DFT results

At the MACE-MPA-0 (machine-learned potential) level, rocksalt stannous sulfide (at 4.5 GPa) shows a volume of 23.5 Å³/atom. As measured, SnS (Fm-3m) at ambient pressure has a volume of 24.39 Å³/atom (diffraction).
According to rev-vdW-DF2, InSb3S2Se2Te2 (Cm) has a density of states within about 0.2 eV of the Fermi level of 0.020 states/eV per atom.
At the BEEF-vdW level, Cu2ZnMnTe4 (P-42m) (remark: not the ground state) shows a density of states within about 0.4 eV of the Fermi level of 0.548 states/eV per atom and a largest spin moment on one atom of 3.712 μB.
At the PET-OMat-S (machine-learned potential) level, LiSc2Mg2 (I4/mmm) shows a shear modulus (Hill average) of 22.79 GPa, a Young's modulus (Hill average) of 57.28 GPa, an elastic constant C11 of 56.79 GPa, an elastic constant C12 of 26.18 GPa, an elastic constant C13 of 34.18 GPa and an elastic constant C33 of 50.16 GPa.
According to DFT (PBEsol), Cu3CrTe4 (P-43m) has a density of states within about 0.2 eV of the Fermi level of 0.386 states/eV per atom, a spin polarisation near the Fermi level of 95.19 % and a largest spin moment on one atom of 1.549 μB.
At the rev-vdW-DF2 level, Pt3PdSe8 (R-3m) shows a density of states within about 0.4 eV of the Fermi level of 0.212 states/eV per atom.
According to HISS, NbPdSi (Pnma) (-1% uniaxial strain along [100]) has a calculated band gap of 0.00 eV.
According to DFT (PBEsol), PdCo2Fe5 (R3m) has a net moment of 2.12 μB/atom.
At the GW (G₀W₀@r2SCAN) level, Rb2SnPbAsBi (P3m1) (ordered, space group P3m1, 0% unlike pairs) shows a calculated band gap of 0.41 eV.
According to SevenNet-0 (machine-learned potential), AlZn5Ag2 (I4/mmm) (starting from the I4/mmm structure) has an elastic constant C11 of 87.96 GPa, an elastic constant C12 of 90.15 GPa, an elastic constant C13 of 75.68 GPa, an elastic constant C33 of 104.9 GPa and an elastic constant C44 of 0.48 GPa.
According to DFT (PBEsol), Fe5BSi2 (I4/mcm) has an energy of formation of -0.43 eV/atom.
At the DFT (PBEsol) level, Cu5AgNi2 (C2/m) (-1% equibiaxial strain in (010)) shows a net moment of 0.03 μB/atom.
According to PBEsol+D3(BJ)-ATM, Sc3Pd2GaSn3 (P-6) has a volume of 19.0 Å³/atom.
At the DFT (PBEsol) level, Li2CdSiTe4 (I-42m) shows a lowest optical phonon at the zone centre (negative if imaginary) of 37.65 cm⁻¹.
At the SevenNet-0 (machine-learned potential) level, yttrium sesquisulfide (Y2S3) (P-3m1) shows a volume of 23.5 Å³/atom. When Y2S3 (P21/m) is measured, the volume is 23.57 Å³/atom (293 K, diffraction).
According to PBEsol+D3(BJ), Hg4SrGe3 (P4/mmm) has an energy of formation of -0.18 eV/atom.
At the DFT (r2SCAN) level, barium iron tantalate (Ba2FeTaO6) (Fm-3m) (ordered, space group P4/mmm, 100% unlike pairs) (remark: not the ground state) shows a net moment of 0.50 μB/atom.
According to PBEsol+DMFT, Fe5Mn2Ti (I4/mmm) (-3% equibiaxial strain in (001)) has a calculated band gap of 0.00 eV.
At the DFT (PBEsol) level, KBrF6 (R-3m) shows a bulk modulus of 17 GPa.
According to DD-r2SCANH, In3LuSr2O8 (R-3m) has a calculated smallest direct gap of 4.658 eV.
At the HSE06+D3(BJ) level, C2ZnN2Se2 (C2/m) (at 0.5 GPa) shows a calculated smallest direct gap of 3.004 eV.
According to rVV10, Ga2Te2ClBr (Cm) (on the lattice of Al2Te2ClBr) has a mean electron mass of 0.29 m_e.
According to DFT (PBEsol), InAgTi6 (Pm-3) (at 1.5 GPa) (remark: doubtful: the average over energy may be far from the value at the Fermi level itself, and can even change the other way) has a density of states within about 0.2 eV of the Fermi level of 1.023 states/eV per atom.
At the DFT (PBEsol) level, AuAgCs6Se2 (P-6m2) shows a mean electron mass of 0.54 m_e.
According to DFT (LDA), CrWO3 (R-3c) (remark: doubtful: it includes the strain energy of another functional's geometry) has an energy of formation of -1.82 eV/atom.
At the DFT (r2SCAN) level, Cd3PbSeTe3 (R3m) shows a volume of 36.5 Å³/atom.
At the DFT (r2SCAN) level, Ni7Hf (P-6m2) shows a net moment of 0.31 μB/atom.
At the hybrid DFT (HSE06) level, CrW2S4Se2 (P3m1) shows a calculated band gap of 1.07 eV.
According to DFT (r2SCAN), Ni3Co5Pt2 (P3m1) has a net moment of 1.20 μB/atom.
According to GFN1-xTB (tight binding), Ga5P2As2Sb (R3m) has a volume of 24.3 Å³/atom.
At the hybrid DFT (HSE06) level, UCoGa5 (P4/mmm) shows a lowest optical phonon at the zone centre (negative if imaginary) of 107.9 cm⁻¹.
According to PET-OMAD-S (machine-learned potential), Na2TeCl4Br2 (I4/mmm) has a lowest optical phonon at the zone centre (negative if imaginary) of -77.35 cm⁻¹.